{"formula": "Ag3Si2", "sg": "R-3m", "xc": "WC", "volume [Å³/atom]": 16.1}
{"formula": "BeZn3Te4", "sg": "P-43m", "case": "-0.75% biaxial strain in the (111) plane", "xc": "PBEsol", "volume [Å³/atom]": 26.1}
{"formula": "HfTiGe", "sg": "Ima2", "xc": "HSE12s", "volume [Å³/atom]": 17.7}
{"formula": "Sr6SiGeO2", "sg": "Imm2", "case": "at a pressure of 1.5 GPa", "xc": "r²SCAN", "volume [Å³/atom]": 24.9}
{"formula": "Nb4Co", "sg": "I4/m", "xc": "PET-OMat-S (machine-learned potential)", "volume [Å³/atom]": 16.8}
{"formula": "Sr2Au2InAg", "sg": "P1", "xc": "HISS", "volume [Å³/atom]": 26.4}
{"formula": "Ta2Nb2CN", "sg": "P3m1", "xc": "optB86b-vdW", "volume [Å³/atom]": 13.8}
{"formula": "SbInSe2", "sg": "R-3m", "xc": "PBEsol", "volume [Å³/atom]": 26.1}
{"formula": "Heusler ZrNi2In", "xc": "PBEsol", "volume [Å³/atom]": 15.1}
{"formula": "Mg8Ni3Rh", "sg": "C2/m", "xc": "r²SCAN", "volume [Å³/atom]": 16.6}
{"formula": "La4Al2O", "sg": "I4/mmm", "xc": "r²SCAN", "volume [Å³/atom]": 28.9}
{"formula": "KIrSe2", "sg": "P-3m1", "xc": "HSE06", "volume [Å³/atom]": 23.1}
{"formula": "diamond (C)", "case": "biaxial ε∥ = +1.5%, (110) plane", "xc": "PBEsol", "volume [Å³/atom]": 5.8, "experiment": "unstrained C (Fd-3m): volume = 5.67 Å³/atom (293 K, diffraction)"}
{"formula": "ScGaN2", "sg": "R-3m", "case": "uniaxially strained by -2% along [0001]", "xc": "r²SCAN", "volume [Å³/atom]": 10.3}
{"formula": "BiGaAlAs3", "sg": "C222_1", "xc": "r²SCAN", "volume [Å³/atom]": 26.8}
{"formula": "Cd5STe4", "sg": "R3m", "case": "uniaxially strained by +1.6% along [1-100]", "xc": "HSE06", "volume [Å³/atom]": 33.4}
{"formula": "Y2ZrN3", "sg": "P-3m1", "case": "at a pressure of 4 GPa", "xc": "r²SCAN", "volume [Å³/atom]": 13.3}
{"formula": "Cu2CdSiSSe3", "sg": "Cm", "case": "uniaxially strained by -1.6% along [100]", "xc": "HSE06", "volume [Å³/atom]": 21.7}
{"formula": "NiGaO3", "sg": "P6_3/mmc", "case": "biaxial ε∥ = +1%, (11-20) plane", "xc": "SevenNet-0 (machine-learned potential)", "volume [Å³/atom]": 10.5}
{"formula": "anatase HfO2", "sg": "I41/amd", "xc": "r²SCAN-L", "volume [Å³/atom]": 13.9, "experiment": "HfO2 (P21/c): volume = 11.53 Å³/atom (diffraction)"}
{"formula": "AlSbAs2", "sg": "Cm", "xc": "r²SCAN", "volume [Å³/atom]": 22.6}
{"formula": "YBi3O4Se2", "sg": "Amm2", "xc": "mBEEF", "volume [Å³/atom]": 18.4}
{"formula": "MoPt", "sg": "Pmma", "xc": "PET-OMAD-S (machine-learned potential)", "volume [Å³/atom]": 14.9}
{"formula": "Zn3SnTe4", "sg": "I-42m", "xc": "PET-OMat-S (machine-learned potential)", "volume [Å³/atom]": 33.4}